Simulation summary

| Crystal | Symmetry | System | Functional | Remark | Result | measured |
|---|---|---|---|---|---|---|
| TaWN2 | P3m1 | [0001] axis strained uniaxially by +2% | PET-OMat-S (machine-learned potential) | - | average volume per atom 13 Å3/atom | - |
| WTiV2O8 | P2/m | +1.5% uniaxial strain along [001] | PBE | - | average volume per atom 11 Å3/atom | - |
| bismuth-II | - | - | LDA | - | DOS within ~0.4 eV of EF 0.546 states/eV per atom | - |
| InGaAs2 | P3m1 | - | HSE06 | - | theoretical direct gap Eg,dir 0.194 eV | Ga0.5In0.5As (alloy, F-43m): band gap = 0.81 eV |
| GeSi2O6 | C222 | ε_biax = -1.5% in the (001) plane | PBE | - | longest O–X distance (X = first-shell neighbor) 1.741 Å; strain component in the direction normal to (001) 1.831 % | - |
| LiCd3 | Fm-3m | at 3 GPa | PBEsol | - | theoretical VBM–CBM gap 0.0 eV | - |
| ordered NaAuTe0.5Se0.5 | P4mm | pressurized to 1.5 GPa | r2SCAN | - | average volume per atom 22 Å3/atom | - |
| InAl3O6 | R3 | - | PBE0 | - | theoretical VBM–CBM gap 6.0 eV | - |
| ScTaCl8 | P2 | strained +6.75% in shear between [010] and [100] | PBE | - | electron effective mass m* 2.73 m0 | - |
| BaHfNi4Al6 | P6/mmm | +1.2% biaxial strain in the (0001) plane | LDA | - | DOS within ~0.4 eV of EF 0.608 states/eV per atom | - |
| Si3Ge2Sn | P3m1 | ε_biax = +1% in the (0001) plane | PET-MAD-S 1.6 (machine-learned potential) | - | total energy per atom referenced to zero strain 2.125 meV per atom; mean biaxial stress (tension positive) 1.441 GPa | - |
| La2ScBiO6 | Fm-3m | - | LAK | - | average volume per atom 16 Å3/atom | - |
| ordered HfS0.5Se1.5 | P3m1 | ε_biax = -1.5% in the (0001) plane | optB88-vdW | - | average volume per atom 24 Å3/atom | - |
| BaAl2ZrO6 | P4/mmm | - | SevenNet-l3i5 (machine-learned potential) | without LO-TO splitting | maximum zone-center phonon frequency (no LO-TO splitting) 902 cm^-1 | - |
| Ta4Nb2N3 | C2/m | - | PBE | - | enthalpy of formation -0.9 eV atom⁻¹ | - |
| ordered MgSn0.5Ge0.5N2 | Pc | - | HSE06@PBE | - | theoretical direct gap Eg,dir 2.814 eV | - |
| LiInBiCl | P-6m2 | - | r2SCAN | doubtful | DOS within ~0.2 eV of EF 0.869 states/eV per atom | - |
| HfGeSi4N8 | I-4 | +1.5% strain along [001], no Poisson relaxation | PBE | - | electron effective mass m* 0.53 m0 | - |
| AgIn2 | R3m | - | LDA | - | theoretical VBM–CBM gap 0.0 eV | AgIn2 (C16, I4/mcm): band gap = 0 eV (a metal, no gap) |
| SiO2 | P3221 | at 9 GPa | PBEsol | - | theoretical direct gap Eg,dir 6.314 eV | SiO2 (P42/mnm) at ambient pressure: optical gap = 8.75 eV (single crystal, 290 K, optical absorption threshold) |
| HfTiMoN3 | P3m1 | -4.5% biaxial strain in (11-20), no Poisson relaxation | PBEsol | - | mean nearest-neighbour distance 2.052 Å; d_min(Hf–first shell) 2.106 Å; longest Hf–X distance (X = first-shell neighbor) 2.164 Å | - |
| tetragonal tungsten trioxide | P4/nmm | - | PBEsol | - | theoretical direct gap Eg,dir 0.482 eV | WO3 (P21/c): smallest direct gap = 3.5 eV (direct optical gap, photoelectrochemical) |
| Sc4In3YN8 | Pm | - | PET-MAD-S 1.6 (machine-learned potential) | - | average volume per atom 12 Å3/atom | - |
| TiZr2WSi4 | Pmm2 | - | PBEsol | - | crystal density 6.741 g/cm3; mean nearest-neighbour distance 2.583 Å; a-axis lattice constant 3.624 Å; cell length b 7.388 Å; length of lattice vector c 4.844 Å; mean bond length between the W site and its 10 nearest neighbours 2.747 Å | - |